Q: What does LDA give for LuIn2AlO6 (space group R3) (remark: doubtful: it includes the strain energy of another functional's geometry)?
A: The ΔE$_f$ is -2.80 eV/atom.

Task: estimate the PBE result for yttrium titanium niobium oxide (YTi$_2$NbO$_8$) (space group I$\bar{4}$, #82).
Answer: ΔE$_f$ -3.01 eV/atom

Task: estimate the PBEsol result for SmLaRh$_2$Pt$_2$ intermetallic (space group Imm2, #44).
Answer: ΔE$_f$ -0.86 eV/atom

Experiment gives LiFeO2 (alloy, Fm-3m) a formation enthalpy of -750.7 kJ/mol (solution calorimetry).
Q: What does PBE give for LiFeO$_2$ (lithium iron dioxide) (space group R3m, #160) (remark: not the ground state)?
A: The ΔE$_f$ is -1.47 eV/atom.

Task: estimate the SevenNet-0 (machine-learned potential) result for NiMo intermetallic (space group P4/mmm, #123).
Answer: ΔE$_f$ -0.06 eV/atom

Task: estimate the LDA result for GeSn$_3$O$_4$ (space group P4mm, #99) (remark: doubtful: it includes the strain energy of another functional's geometry).
Answer: ΔE$_f$ -1.30 eV/atom

Task: estimate the PBEsol result for zirconium tantalum silicide (ZrTaSi$_2$) (space group Pmmn, #59).
Answer: ΔE$_f$ -0.48 eV/atom

Task: estimate the r2SCAN result for Sr2TiPbO6 (space group I4/m) (remark: doubtful: it includes the strain energy of another functional's geometry).
Answer: ΔE$_f$ -2.69 eV/atom

Q: What does rSCAN give for Sn$_3$Si$_3$C$_4$Ge$_2$ (space group P3m1, #156) (remark: doubtful: it includes the strain energy of another functional's geometry)?
A: The ΔE$_f$ is 0.46 eV/atom.

Task: estimate the PW91 result for molybdenum rhenium sulfide (MoReS$_4$) (space group P$\bar{6}$m2, #187) (remark: doubtful: it includes the strain energy of another functional's geometry).
Answer: ΔE$_f$ -0.58 eV/atom

Task: estimate the PET-OMat-S (machine-learned potential) result for zirconium palladium silicide (ZrPdSi$_2$) (space group Pmc2$_1$, #26).
Answer: ΔE$_f$ -0.56 eV/atom

Task: estimate the PET-MAD-S 1.6 (machine-learned potential) result for tungsten titanium nitride (WTi$_3$N$_4$) (space group P$\bar{3}$m1, #164).
Answer: ΔE$_f$ -1.40 eV/atom